First-principles data

orthorhombic Hf₂WTiO₈ (Imm2, orthorhombic); DFT (r2SCAN); volume 11.8 Å³ per atom
InGaO3 (P61); DFT (PBEsol); volume 15.8 Å³ per atom; vs measured: InGaO3 (P63/mmc): volume 11.42 Å³/atom (diffraction)